Computed values

BaIr2BeB (I4mm) was studied in r2SCAN meta-GGA, where its shear modulus equals 53 GPa and its Young's modulus equals 135 GPa.

Li15Al2N2 (P3m1) was studied in r2SCAN meta-GGA, where its shear modulus equals 11 GPa and its Young's modulus equals 29 GPa.

Cs$_2$SnO$_3$ (Cmcm) was studied in r2SCAN meta-GGA, where its shear modulus equals 19 GPa and its Young's modulus equals 49 GPa.

Ge2IrO6 (P42/mnm) was studied in r2SCAN meta-GGA, where its shear modulus equals 118 GPa and its Young's modulus equals 307 GPa.

NaGeNbO$_5$ (P2$_1$/c) was studied in r²SCAN+rVV10, where its shear modulus equals 45 GPa and its Young's modulus equals 115 GPa.

Pt$_3$B$_2$ (R-3c) was studied in r2SCAN meta-GGA, where its shear modulus equals 83 GPa and its Young's modulus equals 226 GPa.

Tm$_5$H$_4$F$_{11}$ (P-3m1) was studied in r2SCAN meta-GGA, where its shear modulus equals 42 GPa and its Young's modulus equals 106 GPa.

Within r2SCAN meta-GGA, SbB$_3$O$_6$ (C2) is found to have a shear modulus of 40 GPa and a Young's modulus of 98 GPa.

Within r2SCAN meta-GGA, Sr3Ir2O8 (P21/m) is found to have a shear modulus of 39 GPa and a Young's modulus of 102 GPa.

Within r2SCAN meta-GGA, Cs$_4$Mg$_3$Br$_4$Cl$_6$ (I4/mmm) is found to have a shear modulus of 12 GPa and a Young's modulus of 30 GPa.

Within r2SCAN meta-GGA, Li$_5$AgTa$_2$Te$_8$ (I-4m2) is found to have a shear modulus of 5 GPa and a Young's modulus of 12 GPa.

HfBeAs (P-6m2) was studied in r²SCAN+rVV10, where its shear modulus equals 40 GPa and its Young's modulus equals 108 GPa.

Within r2SCAN meta-GGA, CoMn2N3 (Imm2) is found to have a shear modulus of 42 GPa and a Young's modulus of 115 GPa.

Within r²SCAN+rVV10, Ir3Ga2S2 (R-3m) is found to have a shear modulus of 77 GPa and a Young's modulus of 199 GPa.

Within r²SCAN+U, Mg2W3O8 (R3m) is found to have a shear modulus of 74.2 GPa and a Young's modulus of 192 GPa.

Nb3B4Se (P-6m2) was studied in r2SCAN meta-GGA, where its shear modulus equals 144 GPa and its Young's modulus equals 359 GPa.

Within r2SCAN meta-GGA, Mg7Si8O22(O2) (C2/m) is found to have a shear modulus of 49 GPa and a Young's modulus of 125 GPa.

Ti3Ni2Al (Fd-3m) was studied in DFT (PBEsol), where its shear modulus equals 29 GPa and its Young's modulus equals 81 GPa.

Al2C (R-3m) was studied in r²SCAN+D4, where its shear modulus equals 78 GPa and its Young's modulus equals 195 GPa.

Within r²SCAN+rVV10, GeSiSe4 (I-4) is found to have a shear modulus of 16 GPa and a Young's modulus of 40 GPa.

Within DFT (PBEsol), Sc3Ta3Au4 (P4/mmm) is found to have a shear modulus of 48 GPa and a Young's modulus of 129 GPa.

In the lab, HfTaC2 (alloy, Fm-3m) shows a Young's modulus of 523.8 GPa. Within r2SCAN meta-GGA, HfTaC2 (I41/amd) is found to have a shear modulus of 220 GPa and a Young's modulus of 528 GPa.

Within r2SCAN meta-GGA, Ti$_4$Si$_2$N$_7$ (P-3m1) is found to have a shear modulus of 101 GPa and a Young's modulus of 240 GPa.

Within r²SCAN+rVV10, Sr9Y2O12 (P-3m1) is found to have a shear modulus of 60 GPa and a Young's modulus of 151 GPa.